Calculated properties

We ran PBEsol on PbP2O6 in No. 12 and found that its mean atomic volume is 14.9 Å^3/atom. When PbP2O6 (P21/c) is measured, the volume is 13.91 Å³/atom (diffraction).

When Ti3S2Se4 in No. 156 ((0001) in-plane biaxial strain of +1%) is calculated with HSE06+D3(BJ), the mean atomic volume is 19.8 Å^3/atom.

When Li3BiS4 in No. 121 is calculated with PBEsol, the mean atomic volume is 21.9 Å^3/atom.

When In2AlBP4 in No. 38 is calculated with r²SCAN, the mean atomic volume is 20.5 Å^3/atom.

When SrIrAs in No. 194 is calculated with PET-OMat-S (machine-learned potential), the mean atomic volume is 23.9 Å^3/atom.

When ordered ZrS0.5Se0.5Te in No. 156 (+0.8% uniaxial deformation along [11-20]) is calculated with rVV10, the mean atomic volume is 27.8 Å^3/atom.

We ran r²SCAN on CaPt2Sn in No. 123 and found that its mean atomic volume is 19.1 Å^3/atom.

We ran HSE06+D3(BJ) on TiPt2Se4Te2 in No. 164 (+2% uniaxial deformation along [11-20]) and found that its mean atomic volume is 21.3 Å^3/atom.

We ran r²SCAN on TiPdAu in I4mm (-0.5% biaxial strain in the (110) plane) and found that its mean atomic volume is 15.9 Å^3/atom.

When GaCl (gallium(I) chloride) in No. 63 (+0.8% uniaxial deformation along [001]) is calculated with optB88-vdW, the mean atomic volume is 25.7 Å^3/atom.

When CrB-type ScSi in Cmcm is calculated with PBEsol, the mean atomic volume is 17.6 Å^3/atom.

We ran MACE-MPA-0+D3(BJ) (machine-learned potential) on scheelite-type yttrium vanadate in No. 88 and found that its mean atomic volume is 12.1 Å^3/atom. In experiments on YVO4 (I41/amd), the volume is 13.28 Å³/atom (diffraction).

When TiIrRhIn in No. 119 ((001) in-plane biaxial strain of +1%) is calculated with PET-OMAD-S (machine-learned potential), the mean atomic volume is 15.5 Å^3/atom.

We ran r²SCAN on Au3Ag in P-6m2 and found that its mean atomic volume is 17.5 Å^3/atom.

When BaTi2Ir2 in No. 139 is calculated with PBEsol, the mean atomic volume is 20.5 Å^3/atom.

We ran HSE06 on ordered In0.75Ga0.25P0.5Sb0.5 in No. 160 and found that its mean atomic volume is 28.7 Å^3/atom.

We ran HSE06 on Nb2Ni3Co in No. 166 (at a pressure of 2.5 GPa) and found that its mean atomic volume is 12.4 Å^3/atom.

When BaHfBi2 in No. 166 is calculated with r²SCAN, the mean atomic volume is 34.3 Å^3/atom.

We ran LDA on WRuAl2 in I4/mmm and found that its mean atomic volume is 14.2 Å^3/atom.

We ran MACE-MPA-0 (machine-learned potential) on CaCo2SiPb in I4mm and found that its mean atomic volume is 18.2 Å^3/atom.

We ran SevenNet-0 (machine-learned potential) on BaAuSi2P3 in No. 11 and found that its mean atomic volume is 24.6 Å^3/atom.

We ran r²SCAN on SrNiF6 in No. 166 (at a pressure of 12 GPa) and found that its mean atomic volume is 10.7 Å^3/atom. In the lab, SrNiF6 (R-3m) at ambient pressure shows a volume of 12.02 Å³/atom (diffraction).

When TiSe2 (titanium(IV) selenide) in No. 136 is calculated with r2SCAN+rVV10, the mean atomic volume is 22.5 Å^3/atom. In the lab, TiSe2 (P-3m1) shows a volume of 21.60 Å³/atom (diffraction).

When ordered Sc0.25Ga0.25Al0.5N in No. 160 ((0001) in-plane biaxial strain of +2.25%) is calculated with SOGGA, the mean atomic volume is 12.0 Å^3/atom.